{"compound": "NaH4BO4", "space_group": "Cc", "method": "r²SCAN+rVV10", "V/N [A^3/atom]": 8.2, "measured": "NaH4BO4 (P21/c): volume = 8.88 Å³/atom (diffraction)"}
{"compound": "tetragonal Mn₂NaSbTe", "space_group": "#109", "method": "r²SCAN", "V/N [A^3/atom]": 27.8}